Computed values

r2SCAN+SOC predicts that CsAgAlF6 [#5] has a volume of 18.5 Å3/atom. In experiments on CsAgAlF6 (Pnma), the volume is 15.37 Å³/atom (diffraction).
PET-OMat-S (machine-learned potential) predicts that Y2LaNi [#99] has a volume of 27.4 Å3/atom.